{"compound": "LaAgAlIn", "space_group": "F-43m", "method": "DFT-r2SCAN", "atomic volume [Å³/atom]": 23.3}
{"compound": "ZnRh2In", "space_group": "Fm-3m", "method": "MACE-MPA-0 (machine-learned potential)", "atomic volume [Å³/atom]": 15.5}
{"compound": "Pb4MgS4Se", "space_group": "R-3m", "method": "PBE0", "atomic volume [Å³/atom]": 25.3}
{"compound": "InGaZnO4", "space_group": "R3m", "system": "+1% uniaxial deformation along [0001]", "method": "r2SCAN+D4", "atomic volume [Å³/atom]": 11.6}
{"compound": "MgZnSe2", "space_group": "P-4m2", "method": "DFT (LDA)", "atomic volume [Å³/atom]": 23.4}
{"compound": "Hg4Zn4Se5S3", "space_group": "P1", "method": "DFT-PBEsol", "atomic volume [Å³/atom]": 24.0}
{"compound": "CdSe", "space_group": "R3m", "method": "PET-OMat-S (machine-learned potential)", "atomic volume [Å³/atom]": 29.9, "measured": "CdSe (P63mc): volume 28.05 Å³/atom (diffraction)"}
{"compound": "RbAg2RhF6", "space_group": "R-3", "method": "DFT-PBEsol", "atomic volume [Å³/atom]": 16.4}
{"compound": "Ge5S2Te3", "space_group": "Cm", "method": "DFT (LDA)", "atomic volume [Å³/atom]": 23.2}
{"compound": "Cu3AgIn", "space_group": "Cm", "system": "at 5 GPa", "method": "DFT-PBEsol", "atomic volume [Å³/atom]": 13.8}
{"compound": "Ti3Cd2", "space_group": "R-3m", "method": "DFT-r2SCAN", "atomic volume [Å³/atom]": 18.6}
{"compound": "GaAl3N4", "space_group": "P-4m2", "system": "-1.2% biaxial strain parallel to (001)", "method": "DFT-PBEsol", "atomic volume [Å³/atom]": 10.6}
{"compound": "CaLaAsS", "space_group": "R3m", "method": "DFT-HSE06", "atomic volume [Å³/atom]": 26.8}
{"compound": "In2O3", "space_group": "P63/mmc", "system": "at 2 GPa", "method": "SevenNet-l3i5 (machine-learned potential)", "atomic volume [Å³/atom]": 13.8, "measured": "In2O3 (R-3c) at ambient pressure: volume 12.61 Å³/atom (diffraction)"}
{"compound": "CuBiO4", "space_group": "I-4", "method": "PET-MAD-S 1.6 (machine-learned potential)", "atomic volume [Å³/atom]": 14.4}
{"compound": "ScInAl2N4", "space_group": "R-3m", "system": "at 10 GPa", "method": "AM05", "atomic volume [Å³/atom]": 9.7}
{"compound": "L12 TiIr3", "space_group": "Pm-3m", "method": "TPSS", "atomic volume [Å³/atom]": 14.4, "measured": "volume 14.21 Å³/atom (diffraction)"}
{"compound": "InGaAl2N4", "space_group": "P-42m", "system": "+1% biaxial strain in the (001) plane", "method": "DFT-PBEsol", "atomic volume [Å³/atom]": 11.9}
{"compound": "Sr4O3", "space_group": "P-43m", "method": "DFT-PBEsol", "atomic volume [Å³/atom]": 25.7}
{"compound": "Ca3W2As6", "space_group": "I4/mmm", "method": "PET-OMat-S (machine-learned potential)", "atomic volume [Å³/atom]": 24.9}
{"compound": "SrRu2O6", "space_group": "P-31m", "system": "-1.5% biaxial strain parallel to (0001)", "method": "PET-MAD-S 1.6+D3(BJ) (machine-learned potential)", "atomic volume [Å³/atom]": 13.3}
{"compound": "rock-salt KF", "system": "-1.6% biaxial strain parallel to (111)", "method": "PET-OMAD-S (machine-learned potential)", "atomic volume [Å³/atom]": 18.4, "measured": "unstrained KF (Fm-3m): volume 19.11 Å³/atom (diffraction)"}
{"compound": "Zn2SeTe", "space_group": "R-3m", "method": "DFT-r2SCAN", "atomic volume [Å³/atom]": 21.1}
{"compound": "MgZrIrCu", "space_group": "F-43m", "method": "DFT-HSE06", "atomic volume [Å³/atom]": 16.3}